Q: What does SevenNet-0+D3(BJ) (machine-learned potential) give for wolframite-type ScTaO4 (P2/c)?
A: The average volume per atom is 11.8 Å³ per atom.

Q: What does DFT (PBE) give for TiTaSi4 (Amm2)?
A: The unit cell dimension a is 3.591 Å, the b-axis length is 3.555 Å, the lattice constant c is 13.79 Å, the ρ is 6.433 g cm⁻³, the mean nearest-neighbour (NN) spacing is 2.519 Å and the closest atom–atom distance is 2.421 Å.

Q: What does DFT (PBEsol) give for CsCNO (Pnma)?
A: The unit cell dimension a is 7.787 Å, the b-axis length is 6.421 Å, the lattice constant c is 7.479 Å, the ρ is 3.107 g cm⁻³, the mean nearest-neighbour (NN) spacing is 1.677 Å and the closest atom–atom distance is 1.200 Å.

Q: What does DFT (PBEsol) give for Y2SbNbO8 (C2, No. 5)?
A: The unit cell dimension a is 6.993 Å, the b-axis length is 10.89 Å, the lattice constant c is 5.057 Å, the ρ is 5.926 g cm⁻³, the mean nearest-neighbour (NN) spacing is 1.974 Å and the average distance between Sb and its 4 nearest neighbours is 1.947 Å.

Q: What does TPSS give for V_Mn^0 in MnSe (R-3m, No. 166) (28-atom host supercell) (remark: doubtful: the moment doesn't fit the electron count, so bands are partly filled on this k-mesh)?
A: The total magnetic moment per cell is 3.634 μ_B and the max. atomic spin moment ms is 4.221 μ_B.

Task: estimate the MACE-MPA-0 (machine-learned potential) result for HfSn3O8 (C2).
Answer: formation energy from the elements -1.97 eV per atom

Task: estimate the hybrid DFT (HSE06) result for the (100) surface of anatase TiO2 (I41/amd) (3.8 Å film).
Answer: calculated min. direct gap 4.698 eV
Measurements on bulk TiO2 (anatase, I41/amd) find a smallest direct gap of 3.5 eV.

Q: What does DFT-LDA give for a two-dimensional (2D) nanosheet of GeSb2Se2Te2?
A: The calculated largest Eg near the Fermi energy is 0.565 eV and the calculated occupied-unoccupied gap is 0.565 eV.

Q: What does DFT (PBEsol) give for H_O (3-fold site) in monoclinic ZrO2 (1 in every 16 substituted) (remark: doubtful: the moment doesn't fit the electron count, so bands are partly filled on this k-mesh)?
A: The total magnetic moment per cell is 0.593 μ_B and the max. atomic spin moment ms is 0.054 μ_B.

Task: estimate the PBE+D3(BJ) result for a two-dimensional (2D) nanosheet of WSTe (P63mc, No. 186) (number of layers: 2).
Answer: cleavage energy Ecl 0.82 J/m2

Q: What does PET-OMat-S+D3(BJ) (machine-learned potential) give for Ti2PtNiSi2 (Pmc21, No. 26)?
A: The wavenumber of the lowest-lying optical phonon at the Brillouin zone centre (negative if imaginary) is 104.7 cm^-1.

Task: estimate the rSCAN result for W3Fe3Ge2 (Pmmm) (remark: doubtful: it includes the strain energy of another functional's geometry).
Answer: formation energy from the elements 0.20 eV per atom

Task: estimate the WC result for Hf6CN5 (C2/m) (remark: doubtful: it includes the strain energy of another functional's geometry).
Answer: formation energy from the elements -1.99 eV per atom

Task: estimate the DFT (r2SCAN) result for H_i^0 in CsCl-type LiHg (Pm-3m, No. 221) (32-atom host supercell).
Answer: N(E) within ~0.4 eV of EF 0.289 states/eV per atom

Q: What does DFT (PBEsol) give for Ti4AlSi3 (I4/mmm, No. 139)?
A: The formation energy from the elements is -0.57 eV per atom.

Q: What does SevenNet-l3i5 (machine-learned potential) give for the (10-10) face of melonite (NiTe2) (t_film = 13.3 Å)?
A: The specific surface energy is 0.34 J/m2.

Q: What does DFT (PBE) give for ordered Sc0.5In0.5N (P-4m2, No. 115)?
A: The ρ is 5.081 g cm⁻³, the mean nearest-neighbour (NN) spacing is 2.133 Å, the average distance between Sc and its 4 nearest neighbours is 2.112 Å and the average distance between In and its 4 nearest neighbours is 2.194 Å.

Q: What does DFT (PBEsol) give for LiFeN (P63mc, No. 186)?
A: The wavenumber of the lowest-lying optical phonon at the Brillouin zone centre (negative if imaginary) is 61.99 cm^-1.

Q: What does DFT (PBE) give for the (11-20) surface of AlNbN2 (R-3m) (8.6 Å film) (remark: doubtful: it includes the strain energy of another functional's geometry)?
A: The specific surface energy is 2.55 J/m2.

Task: estimate the DFT (r2SCAN) result for the (0001) face of hexagonal NbSi2 (t_film = 6.6 Å) (remark: doubtful: it includes the strain energy of another functional's geometry).
Answer: specific surface energy 2.38 J/m2

Q: What does r2SCAN+rVV10 give for a sheet of Bi2S3 (R-3m) (1 layer)?
A: The cleavage energy Ecl is 0.27 J/m2.

Task: estimate the DFT (PBEsol) result for V_Sn^0 in SrSnO3 (Imma, No. 74) (30-atom host supercell).
Answer: calculated largest Eg near the Fermi energy 2.376 eV and calculated occupied-unoccupied gap 0.000 eV
Measurements on undoped SrSnO3 (Pnma) find a band gap of 4.1 eV.

Task: estimate the DFT (PBE) result for Zn on the B site in AlBSb2 (P-4m2, #115) (x_Zn = 12.5%).
Answer: unit cell dimension a 4.069 Å, lattice constant c 5.946 Å, average distance from the dopant site to its 4 nearest neighbors 2.658 Å and ΔV_atom/V_atom 2.294 %

Task: estimate the optB86b-vdW result for the (010) surface of In3PAsSb (Cm) (6.6 Å film).
Answer: E_vac − E_VBM 5.01 eV

Task: estimate the DFT (PBEsol) result for Ge_i^0 in ordered Ge1.5Si1.5N4 (R3, No. 146) (28-atom host supercell).
Answer: displacement d_max of the most displaced host atom 1.343 Å

Q: What does r2SCAN+D3(BJ) give for a two-dimensional (2D) nanosheet of ordered Sn0.75Ge0.25S2 (P2/m, No. 10) (number of layers: 2)?
A: The CBM depth below vacuum is 5.40 eV.

Task: estimate the r2SCAN+D3(BJ) result for Zr_i^0 in ZrPtSe3Te (P3m1, No. 156) (24-atom host supercell).
Answer: displacement d_max of the most displaced host atom 2.855 Å

Q: What does rVV10 give for the (001) face of Pd (t_film = 17.6 Å)?
A: The N(E) within ~0.2 eV of EF is 2.135 states/eV per atom.

Task: estimate the DFT (PBE) result for Ga_i^0 in Ga2S2Te (I41md, No. 109) (30-atom simulation cell, with respect to the elemental phases).
Answer: formation enthalpy 1.71 eV

Q: What does DFT (PBEsol) give for a neutral O vacancy in Zn2SiO4 (I-42d) (28-atom cell, from the pure elements)?
A: The formation enthalpy is 5.00 eV.

Q: What does DFT (PBEsol) give for the (100) face of TiNbGe2Si2 (C2, No. 5) (t_film = 4.3 Å)?
A: The specific surface energy is 1.68 J/m2.

Task: estimate the WC result for Ba2MnCoO6 (P-3m1).
Answer: total magnetic moment per atom 0.20 μB/atom